First-principles data

GGA-PBE run on MoPt (No. 123) finished: volume = 15.5 Å³ per atom
DFT-LDA run on ordered Si0.5Sn0.5 (No. 44), -1.2% isotropic strain within the (001) plane finished: volume = 25.4 Å³ per atom
GGA-PBE run on rock-salt caesium chloride, +0.5% axial strain in the [111] direction finished: volume = 44.6 Å³ per atom [observed: unstrained CsCl (Fm-3m): volume 43.24 Å³/atom (diffraction)]
GGA-PBE run on WC-type hafnium(III) nitride finished: volume = 12.1 Å³ per atom [observed: HfN (Fm-3m): volume 11.53 Å³/atom (diffraction)]
rev-vdW-DF2 run on Nb2W2Se5Te3 (P3m1) finished: volume = 23.0 Å³ per atom
GGA-PBEsol run on Ti2CoNiSi2 (No. 38), -3% isotropic strain within the (010) plane finished: volume = 12.2 Å³ per atom
PBE+D3 run on Ga3Al2N2Sb3 (No. 44) finished: volume = 20.7 Å³ per atom
RPBE run on Pb2SnTiO6 (No. 87) finished: volume = 13.5 Å³ per atom
rev-vdW-DF2 run on PdSeS (No. 29), -1% isotropic strain within the (001) plane finished: volume = 20.3 Å³ per atom
DFT-LDA run on CdSn5O6 (No. 8), -0.75% axial strain in the [100] direction finished: volume = 16.6 Å³ per atom
rev-vdW-DF2 run on W3O5Se4 (No. 38), under 2 GPa finished: volume = 21.1 Å³ per atom
GGA-PBEsol run on PbSi5 (No. 156) finished: volume = 22.7 Å³ per atom